Simulation summary

## Sr2UCdO6 (Fm-3m)
HSE12s results
volume: 15 Å3/atom

## Mg2Co2Ga3 (C2/m), under biaxial strain of +1% in the (001) plane
PBEsol results
volume: 15 Å3/atom

## Ni3CuInBi (P-6m2)
PET-OMat-S (machine-learned potential) results
volume: 15 Å3/atom

## NbIrSi (Pnma)
HSE12s results
volume: 15 Å3/atom
experimental value: volume = 14.76 Å³/atom (diffraction)

## Na3AsSe3 (R3c)
PBEsol results
volume: 24 Å3/atom

## TiP-type HfAs (P63/mmc), +3% biaxial strain in the (0001) plane
LDA results
volume: 19 Å3/atom

## Al3S4 (C2/m)
PBEsol results
volume: 17 Å3/atom

## InGaAlN3 (P-4m2), ordered, space group Pmm2, 40% unlike pairs
MACE-MPA-0 (machine-learned potential) results
remark: doubtful: a label or description may not fit the structure that was computed
volume: 13 Å3/atom

## Mn2AlIn (P4/mmm)
PBEsol results
volume: 15 Å3/atom

## P4S9 (P2_1/c), +2% uniaxial strain parallel to [100]
r2SCAN+D4 results
volume: 25 Å3/atom
experimental value: unstrained P4S9 (P21/c): volume = 25.03 Å³/atom (diffraction)

## C2Cl4N3P (Cmcm), -1% uniaxial strain parallel to [001]
PET-OMat-S+D3(BJ) (machine-learned potential) results
volume: 19 Å3/atom

## Ru2CoAgAl6 (Amm2), P = 10 GPa
PBEsol results
volume: 13 Å3/atom

## BiO2 (Fm-3m)
optB88-vdW results
volume: 14 Å3/atom
experimental value: BiO2 (P21/m): volume = 23.80 Å³/atom (298 K, diffraction)

## BSiSbN4 (R3)
N12 results
volume: 14 Å3/atom

## Sr2AgAuBi2 (P-4m2), +2% uniaxial strain parallel to [100]
r2SCAN+D3(BJ) results
volume: 30 Å3/atom

## simple cubic Si, R-3m starting geometry
LDA results
volume: 16 Å3/atom
experimental value: Si (Fd-3m): volume = 20.02 Å³/atom (298 K, diffraction)

## BaLaFeTiO6 (I-4)
PBEsol results
remark: not the ground state
volume: 12 Å3/atom

## Cu4Cd2Ge2SeSTe6 (Cm)
r2SCAN results
volume: 27 Å3/atom

## Cs2HfO3 (Cmcm)
r2SCAN+D3(BJ) results
volume: 21 Å3/atom

## LaZn3O4 (Pm-3n)
SevenNet-0 (machine-learned potential) results
volume: 13 Å3/atom

## Ga2Au2Sn (P3m1)
r2SCAN results
volume: 21 Å3/atom

## Rb2CoF4 (I4/mmm), spins alternating (110) planes
PBEsol results
volume: 16 Å3/atom

## FeGaAl (I4mm), at 6 GPa
PBE0 results
volume: 12 Å3/atom

## InAl4P4Sb (R3m), under biaxial strain of +1% in the (0001) plane
PBEsol results
volume: 23 Å3/atom

## SiCl4 (I-43m)
vdW-DF3-opt2 results
volume: 32 Å3/atom

## Au5Al (P4/mmm)
r2SCAN results
volume: 17 Å3/atom

## HfZrVTe6 (Cm), antiferromagnetic order between adjacent (010) planes
rVV10 results
volume: 30 Å3/atom

## Sc2Rh4SnGe (P4/nmm)
PET-OMat-S (machine-learned potential) results
volume: 16 Å3/atom

## Mn3B2 (P4/mbm), P = 6 GPa
PET-OMat-S (machine-learned potential) results
volume: 9 Å3/atom

## La5PSb4 (I4/mmm), under biaxial strain of +3.6% in the (001) plane
PBEsol results
volume: 34 Å3/atom

## CaMgTa4O10 (Amm2)
r2SCAN results
volume: 15 Å3/atom

## Cd7HgS7Se (R3m), +1% uniaxial strain parallel to [0001]
r2SCAN results
volume: 26 Å3/atom